Calculated properties

r²SCAN run on ZnNbTi2 (space group #225) finished: intrinsic resistivity at 300 K = 53.2 uOhm cm
SevenNet-l3i5 (machine-learned potential) run on In2Sb (space group P63/mmc) finished: heat of formation = -0.01 eV/atom
SG4 run on AlSc2Mg (space group #225) finished: V/N = 20.4 Å³/atom
rev-vdW-DF2 run on ordered Sn0.5Ge0.5S (space group #6) (remark: without LO-TO splitting) finished: maximum zone-center phonon frequency (no LO-TO splitting) = 266 cm⁻¹
HSE06 run on La2Pt4ZnAg3 (space group C222) finished: heat of formation = -0.70 eV/atom
LDA run on Al3Co2Mo (space group #123) finished: V/N = 12.2 Å³/atom
r²SCAN+rVV10 run on NbTaCd4N6 (space group #5) finished: V/N = 14.4 Å³/atom
r²SCAN run on Li3YSc2S3Te3 (space group P31m), -1.6% biaxial strain in the (10-10) plane finished: theoretical minimum direct energy gap = 1.764 eV
PBEsol run on Zn2CdMg2Se5 (space group #160) finished: hole effective mass (harmonic mean over directions) = 0.393 m₀, G_VRH = 18.15 GPa, E_Hill = 48.94 GPa, C11 = 79.75 GPa, C12 = 42.75 GPa
HSE06 run on IrLa2Ba (space group #160) finished: theoretical E_gap = 0.00 eV
PET-OMat-S (machine-learned potential) run on monoclinic TaInO4, +0.5% biaxial strain in the (001) plane (remark: without LO-TO splitting) finished: maximum zone-center phonon frequency (no LO-TO splitting) = 776 cm⁻¹; vs experiment: unstrained TaInO4 (P2/c): highest zone-centre phonon 829 cm⁻¹ (powder, Raman scattering)
PBEsol run on CdThNAs (space group #166) finished: heat of formation = -1.07 eV/atom